Computed values

In the lab, BiNiO(AsO4) (P-1) shows a volume of 12.98 Å³/atom (diffraction). With r²SCAN, we obtain for BiNiO(AsO4) (P-1, #2) a mean atomic volume of 13.0 A^3/atom.
With rev-vdW-DF2, we obtain for Sb2Te2S (R-3m, #166) a mean atomic volume of 29.8 A^3/atom.